First-principles data

Compound & Space group & Case & observed & Functional & Remark & Cell volume per atom [Å3/atom] \\
\hline
1T-NbTe2 & P-3m1, no. 164 & +0.75% [11-20] uniaxial strain & unstrained NbTe2 (C2/m): volume = 26.20 Å³/atom (diffraction) & r2SCAN+rVV10 & - & 27 \\
AlGa5N6 & Pmm2, no. 25 & - & - & SevenNet-l3i5 (machine-learned potential) & - & 12 \\
ZnSrO2 & R-3m, no. 166 & (0001)-plane biaxial strain: -2.4% & unstrained ZnSrO2 (Pnma): volume = 13.90 Å³/atom (diffraction) & rigid-ion Morse (force field) & doubtful: it relaxed to a cell whose proportions differ from the given one's by over 8% & 19 \\
LaYSi2 & Pmc21, no. 26 & - & - & MACE-MPA-0 (machine-learned potential) & - & 24 \\
Cd2MgS3 & P3m1, no. 156 & - & - & AM05 & - & 24 \\
PdPtTe4 & P-3m1, no. 164 & - & - & PET-OMat-S (machine-learned potential) & - & 26 \\
PbHgAg2S2Se2 & Fmm2, no. 42 & - & - & HSE12s & - & 27 \\
SnPbSe2 & P4/mmm, no. 123 & (001)-plane biaxial strain: -1.6% & - & BEEF-vdW & - & 29 \\
Mg4ScAg & P4/mmm & - & - & GGA-PBEsol & - & 21 \\
InPdBaSi2 & I4mm, no. 107 & - & - & GGA-PBEsol & - & 22 \\
HfS2 & R-3m & +1% uniaxial strain along [0001] & - & HSE06+D3 & - & 23 \\
Cu4Si & I-42m & - & - & PET-OMat-S (machine-learned potential) & - & 13 \\
MgCdSSe & R3m & - & - & PET-MAD-S 1.6 (machine-learned potential) & - & 26 \\
SrTiPt2Al & I-4m2 & - & - & GGA-PBEsol & - & 20 \\
AlMgBa & I4/mmm, no. 139 & -2% [110] uniaxial strain & - & HSE & - & 32 \\
CuTa2 & Fmmm, no. 69 & - & - & vdW-DF3-opt1 & - & 16 \\
ThNa2As2 & P-3m1, no. 164 & (11-20)-plane biaxial strain: +1.2% & - & r2SCAN+SOC & - & 27 \\
SnIn5Mg2Ni4 & P-42m, no. 111 & - & - & SOGGA & - & 19 \\
Y4RuCu3 & P4/mmm & - & - & HSE & - & 21 \\
Al2ZrSr2BaO9 & P-3m1, no. 164 & (0001)-plane biaxial strain: -0.5% & - & PET-OMat-S (machine-learned potential) & - & 13 \\
rock-salt TiN & Fm-3m & -1% biaxial strain in the (111) plane & unstrained TiN (Fm-3m): volume = 9.51 Å³/atom (diffraction) & MEAM (force field) & - & 9 \\
Ga2SrO4 & P21, no. 4 & - & Ga2SrO4 (P21/c): volume = 14.42 Å³/atom (diffraction) & HSE & - & 15 \\
CaNa2GeCl6 & R3, no. 146 & at a pressure of 1 GPa & - & MACE-MPA-0 (machine-learned potential) & - & 26 \\
ordered Si0.5Ge0.125Sn0.375 & Cm, no. 8 & - & - & GGA-PBEsol & - & 25 \\